{"formula": "ordered Sn0.25Si0.25Ge0.5", "sg": "Fmm2, orthorhombic", "xc": "PET-MAD-S 1.6 (machine-learned potential)", "energy of formation [eV/atom]": 0.2}
{"formula": "α-Ta", "case": "(110) surface plane, 7.0 Å slab", "xc": "PET-OMat-S (machine-learned potential)", "surface energy [J/m2]": 2.3, "measured": "Ta (bcc, Im-3m): mean surface energy = 2.8 J/m²"}
{"formula": "Ti2AlN", "sg": "P63/mmc", "case": "neutral Ti vacancy, 32-atom cell, from the pure elements", "xc": "PBE", "remark": "doubtful: it includes the strain energy of another functional's geometry", "defect formation energy [eV]": 3.4}
{"formula": "CSi3", "sg": "Fmm2, orthorhombic", "case": "V(C)×, 32-atom host supercell, C-rich regime", "xc": "PET-MAD-S 1.6 (machine-learned potential)", "defect formation energy [eV]": 1.0}
{"formula": "SnCu2Ag", "sg": "P-6m2, hexagonal", "xc": "PBEsol", "energy of formation [eV/atom]": 0.2}
{"formula": "Hf3C2N", "sg": "Immm, orthorhombic", "xc": "PBEsol", "density of states within about 0.2 eV of the Fermi level [states/eV per atom]": 0.177}
{"formula": "Li3PS4", "sg": "I-42m, tetragonal", "case": "(100) surface plane, 11.1 Å slab", "xc": "r2SCAN", "remark": "doubtful: it includes the strain energy of another functional's geometry", "surface energy [J/m2]": 0.5}
{"formula": "ordered CdSe0.2Te0.8", "sg": "R3m, rhombohedral", "case": "(010) surface plane, 6.8 Å slab", "xc": "r2SCAN", "electron affinity [eV]": 3.6}
{"formula": "Nb2AlScO8", "sg": "C222, orthorhombic", "xc": "r2SCAN", "calculated band gap [eV]": 2.3}
{"formula": "ordered Si0.5Ge0.375Sn0.125", "sg": "P3m1, trigonal", "xc": "PBEsol", "energy of formation [eV/atom]": 0.1}
{"formula": "VNbO4", "sg": "I41md, tetragonal", "case": "(110) surface plane, 9.4 Å slab", "xc": "r2SCAN", "net moment [μB/atom]": 0.3}
{"formula": "HfNb2O6", "sg": "P42/mnm, tetragonal", "xc": "PBEsol", "energy of formation [eV/atom]": -2.9}
{"formula": "In3Al3P5As", "sg": "P1, triclinic", "xc": "PET-OMAD-S (machine-learned potential)", "shear modulus (Hill average) [GPa]": 33.70, "Young's modulus (Hill average) [GPa]": 87.28, "highest zone-centre vibration of the computed cell [cm⁻¹]": 424.9, "energy of mixing from In6P5As and Al6P5As in the R3 structure [meV/atom]": 9.178, "Poisson's ratio (Hill average)": 0.295, "Vickers hardness (empirical estimate) [GPa]": 5.088}
{"formula": "Cd2SnO4", "sg": "Pbam", "case": "(010) surface, 10.0 Å film", "xc": "PBEsol", "surface energy [J/m2]": 0.9}
{"formula": "HfO2", "sg": "Pbca", "case": "(001) surface, 15.2 Å film", "xc": "PBE", "remark": "doubtful: it includes the strain energy of another functional's geometry", "surface energy [J/m2]": 1.6}
{"formula": "GaSbTe3", "sg": "R3m, rhombohedral", "case": "2D form, number of layers: 2", "xc": "LDA", "cleavage energy [J/m2]": 0.3}
{"formula": "AlIn6As7", "sg": "I-4m2, tetragonal", "case": "As(i)×, supercell size: 28 atoms, reference: pure elements", "xc": "PBEsol", "defect formation energy [eV]": 2.5}
{"formula": "Al4PAs2Sb", "sg": "R3m, rhombohedral", "case": "Al(Sb)×, supercell size: 32 atoms, reference: pure elements", "xc": "PBEsol", "remark": "doubtful", "defect formation energy [eV]": 1.7}
{"formula": "NiCoGeSi", "sg": "Pmc21, orthorhombic", "xc": "PBEsol", "energy of formation [eV/atom]": -0.4}
{"formula": "orthorhombic MnP", "case": "(001) surface plane, 11.7 Å slab", "xc": "r2SCAN", "density of states within about 0.2 eV of the Fermi level [states/eV per atom]": 0.597, "spin polarisation near the Fermi level [%]": -27.83, "largest spin moment on one atom [μB]": 3.082}
{"formula": "MgB2TiO6", "sg": "R-3, rhombohedral", "case": "In(Mg), site fraction 1/4", "xc": "PET-OMat-S (machine-learned potential)", "substitution energy [eV]": 3.1}
{"formula": "Hf2CN", "sg": "Pmmn", "case": "(010) surface, 4.6 Å film", "xc": "PBE", "work function [eV]": 2.5}
{"formula": "Cd2P3I", "sg": "C2/c", "case": "(001) surface, 14.7 Å film", "xc": "revPBE", "remark": "doubtful: a missing or small moment may come from starting with too little spin, or none", "calculated band gap [eV]": 0.0, "measured": "bulk Cd2P3I (C2/c): band gap = 1.74 eV (powder)"}
{"formula": "B3 CaS", "case": "Se(S), site fraction 1/16", "xc": "MACE-MPA-0 (machine-learned potential)", "substitution energy [eV]": 0.2}